According to LDA, CaLaIn2 [I4/mmm] (remark: doubtful: it includes the strain energy of another functional's geometry) has a ΔH_mix relative to CaIn (I4/mmm) and LaIn (I4/mmm) of -8.016 meV/atom. At the PBE level, Pb4S2SeTe [P2/m] shows a mean atomic volume of 29.8 Å3/atom. At the r²SCAN level, the Al_Si defect in PbSiGe₂ [R3m] (1/7 substitution) shows an electronic density of states near the Fermi level (within about 0.4 eV) of 0.132 states/eV per atom. At the PBEsol level, Sn₄GeSeTe₄ [Cm] shows an a-axis lattice constant of 7.514 Å, a unit-cell edge length b of 4.338 Å and a unit-cell parameter c of 18.03 Å. At the r²SCAN level, CsCl-type ScAg (remark: doubtful: it includes the strain energy of another functional's geometry) shows a formation energy per atom of -0.29 eV/atom. In experiments on ScAg (Pm-3m), the formation enthalpy is -52.5 kJ/mol. According to LDA, the In_Ge defect in ordered Ge₁.₅Si₁.₅N₄ [P6̄] (1/6 substitution) (remark: doubtful: the moment doesn't fit the electron count, so bands are partly filled on this k-mesh) has a total spin moment per cell of 0.673 μ_B and a largest on-site spin moment of 0.278 μ_B. According to PBE, the Mg_Sb defect in ScGeSbTe₄ [R3m] (1/4 substitution) (remark: doubtful: it includes the strain energy of another functional's geometry) has a substitutional energy of -1.70 eV. At the PBE0@PBE level, ordered Ge₀.₅Si₀.₅O₂(001) surface [P2₁] (14.3 Å thick layer) shows a computed minimum direct energy gap of 5.286 eV. At the r²SCAN level, ZnGeHfSnO₆ [R3] shows a direction-averaged hole mass m_h (harmonic mean) of 2.353 m_0. At the PET-MAD-S 1.6 (machine-learned potential) level, D019 Mg₃Sn shows an arithmetic mean of the Voigt and Reuss shear moduli of 16.81 GPa, a polycrystalline Young's modulus (Hill) of 45.07 GPa, an elastic stiffness constant C11 of 74.26 GPa, an elastic stiffness constant C12 of 37.41 GPa, an elastic stiffness constant C13 of 31.46 GPa and an elastic stiffness constant C33 of 74.88 GPa. According to PBE, cubic zinc monoselenide has a maximum zone-centre vibrational frequency of the computational cell of 198.9 cm^-1. At the PET-OMAD-S (machine-learned potential) level, the Vac_C (q = 0) defect (site 1 of 5) in Al₄HfZrC₅ [R3m] (relative to the pure elements, supercell of 33 atoms) shows an E_form of 0.92 eV. According to r²SCAN, ZrSnGe₄Si₂O₁₆ [Cm] has a direction-averaged hole mass m_h (harmonic mean) of 1.483 m_0 and a ΔH_mix relative to SnGe₂SiO₈ (Pm) and ZrGe₂SiO₈ (Pm) of 4.680 meV/atom. At the r²SCAN level, the Vac_Si (q = 0) defect (site 1 of 2) in ordered Sn₀.₂₅Si₀.₇₅O₂ [Cmmm] (simulation box of 24 atoms) shows a total spin moment per cell of 4 μ_B and a largest on-site spin moment of 0.542 μ_B. According to r²SCAN, Ni3Sn [Pmmn] (remark: doubtful) has an electronic density of states near the Fermi level (within about 0.2 eV) of 0.649 states/eV per atom. At the PBEsol+D3 level, the Al_Zn defect in MgZnSn₂O₆ [R3] (1/4 substitution) (remark: doubtful: it includes the strain energy of another functional's geometry) shows a substitutional energy of -2.25 eV.